With DFT-r2SCAN, we obtain for thortveitite-type yttrium pyrosilicate a V/N of 13.0 Å³ per atom. Experiment gives it a volume of 12.91 Å³/atom (100 K, diffraction). With DFT-r2SCAN, we obtain for zirconium monosilicide [No. 65] a DOS within ~0.2 eV of E_F of 0.420 states/eV per atom. With DFT-PBE, we obtain for PbGe2C [No. 187] a DOS within ~0.2 eV of E_F of 0.141 states/eV per atom. With DFT-PBE, we obtain for NiCo3Si8 [No. 65] a lattice constant a of 7.602 angstrom, a unit cell dimension b of 10.74 angstrom, a lattice constant c of 3.790 angstrom, a ρ_calc of 4.939 g/cm^3, an average nearest-neighbor distance of 2.314 angstrom and a shortest Co nearest-neighbour distance of 2.308 angstrom. With DFT-PBE, we obtain for B2 HgCa a DOS within ~0.2 eV of E_F of 0.596 states/eV per atom and a Fermi-surface average of v_F of 7.554 10⁵ m/s. Calculations on CuNi2Co2 [No. 166] (under biaxial strain of -1.5% in the (0001) plane) with PET-OMat-S (machine-learned potential) yield a V/N of 10.8 Å³ per atom. With PBE+D3(BJ), we obtain for MgPbO2 [P4mm] an average electron effective mass of 0.55 m_e. With DFT-PBE, we obtain for C54 titanium disilicide a V/N of 14.2 Å³ per atom. In the lab, it shows a volume of 14.14 Å³/atom (diffraction). With r²SCAN+rVV10, we obtain for SrNi5 [P6/mmm] a DOS within ~0.2 eV of E_F of 0.909 states/eV per atom, a spin polarization near the Fermi level of -71.35 % and a largest local magnetic moment (spin contribution) of 0.571 μB. Calculations on silicon carbide [No. 166] (-1.6% strain applied along the [11-20] axis) with MEAM (force field) yield a ΔE vs. the undeformed cell of 3.087 meV/atom and a σ_uniaxial (tensile > 0) of -6.374 GPa. With PET-MAD-S 1.6+D3(BJ) (machine-learned potential), we obtain for MoW2S5Se [No. 8] (-1% strain applied along the [010] axis) a ΔE vs. the undeformed cell of 1.228 meV/atom and a σ_uniaxial (tensile > 0) of -2.219 GPa. With DFT-PBE, we obtain for SnSi7 [No. 160] (under biaxial strain of -2% in the (0001) plane) a V/N of 21.5 Å³ per atom. With GW (G0W0 from PBE), we obtain for tetragonal BTO [No. 99] a calculated energy gap of 3.33 eV. When it is measured, the band gap is 3.2 eV (tetragonal, approximate). Calculations on CdMgSeTe [No. 25] (at the lattice parameters of MgZnSeTe) with DFT (LDA) (remark: without LO-TO splitting) yield a maximum zone-center phonon frequency (no LO-TO splitting) of 334 cm⁻¹. With DFT (LDA), we obtain for germanium telluride [No. 194] a V/N of 25.8 Å³ per atom. Experimentally, GeTe (Fm-3m) has a volume of 27.27 Å³/atom (diffraction). Calculations on MoW3O12 [No. 25] (-1.5% strain applied along the [010] axis) with DFT-r2SCAN yield a ΔE vs. the undeformed cell of 2.281 meV/atom and a σ_uniaxial (tensile > 0) of -3.461 GPa.